[r2SCAN+rVV10] C3H12N12O2 (P-1, No. 2): volume = 8.6 Å³/atom; vs measured: volume 9.06 Å³/atom (200 K, diffraction)